Simulation summary

CdHgS2 (Pmn21, no. 31), (100) slab, 8.3-Å-thick slab / RPBE / conduction band minimum below the vacuum level 4.3 eV
Si2CGe (Pm, no. 6), neutral point defect Va_C (site 1 of 3), supercell size: 24 atoms, reference: pure elements / PET-OMat-S (machine-learned potential) / energy of formation 1.2 eV
GeC5 (P3m1, no. 156), (11-20) slab, 6.9-Å-thick slab / r2SCAN meta-GGA / surface formation energy 1.3 J/m2
rock-salt CsF (Fm-3m, no. 225) / HSE06 hybrid DFT / theoretical energy gap 7.4 eV; vs measured: band gap 9.9 eV
PtSeTe (P3m1, no. 156), neutral point defect Pt_Se, supercell size: 27 atoms, reference: pure elements / DFT (PBEsol) / energy of formation 0.8 eV
Cr2AsSb (Pmn21) / PET-OMat-S (machine-learned potential) / G_VRH 45.79 GPa / Hill Young's modulus E_H 108.7 GPa / ν (Hill average) 0.186 / polycrystalline longitudinal elastic wave velocity v_l 4.181 km/s / transverse wave speed c_T in a polycrystalline solid 2.596 km/s / Debye characteristic temperature from elastic data 322.9 K
Bi4Sb2Te4S5, 2D sheet / vdW-DF-C09 / conduction band minimum below the vacuum level 4.9 eV
WMoN (R3m, no. 160), (11-20) slab, 5.7-Å-thick slab / r2SCAN meta-GGA / work function φ 4.1 eV
spinel ZnNi2O4 / r2SCAN meta-GGA / theoretical energy gap 0.0 eV
Mg2TeSe (P-4m2) / HSE06 hybrid DFT / theoretical maximum gap around the Fermi energy 2.812 eV / theoretical energy separation between the highest filled and lowest empty states 2.812 eV
InAl3N4 (P3m1), Zn substituting for Al (site 1 of 3), 1 in 12 / MACE-MPA-0 (machine-learned potential) / ΔE_sub 3.5 eV
TiCuSb (P63/mmc, no. 194) / WC / near-Fermi-level density of states (DOS, window half-width ≈ 0.2 eV) 1.164 states/eV per atom
Sc2AlInN4 (Cm, no. 8) / DFT (PBE) (remark: doubtful: it includes the strain energy of another functional's geometry) / ΔE_f -1.1 eV per atom
InN, (110) slab, about 8 Å thick, with aluminum in place of the outermost indium / DFT (PBEsol) / work function φ 5.1 eV
SnSi3 (I-42d, no. 122) / DFT-LDA / atomic volume 18 Å^3/atom
ZrZn2Al (P4/mmm, no. 123) / DFT (PBEsol) / near-Fermi-level density of states (DOS, window half-width ≈ 0.4 eV) 0.344 states/eV per atom
Ba3PbS4O12 (Pm, no. 6) / SevenNet-l3i5 (machine-learned potential) / ΔE_f -2.0 eV per atom
ScTaGa2Si2 (C2, no. 5), (100) slab, 6.7-Å-thick slab / DFT (PBE) (remark: doubtful: the cell's symmetry or starting geometry may have kept it from a lower structure) / near-Fermi-level density of states (DOS, window half-width ≈ 0.2 eV) 0.668 states/eV per atom
Bi2Te3 (R-3m, no. 166), 2D sheet, layer count 2 / MS2 / ionization energy 5.1 eV; vs measured: Bi2Te3 (R-3m): ionisation energy 5.3 eV (photoemission threshold)
PdNi (Pmmn, no. 59), (100) slab, 9.4-Å-thick slab / DFT (PBE) / work function φ 4.6 eV
Ta2Si (I4/mcm, no. 140), (101) slab, 5.9-Å-thick slab / DFT (PBEsol) / work function φ 3.8 eV
Ag2AlGaAs2I2 (C2, no. 5), (100) slab, 9.2-Å-thick slab / HSE06@PBE / ionization energy 5.2 eV
FeMo2 (P-3m1), (11-20) surface, 6.5 Å film / DFT (PBEsol) / net spin moment 0.8 Bohr magnetons per atom
TaSiC2 (R3m), neutral H interstitial, 28-atom cell / DFT (PBE) / near-Fermi-level density of states (DOS, window half-width ≈ 0.4 eV) 0.310 states/eV per atom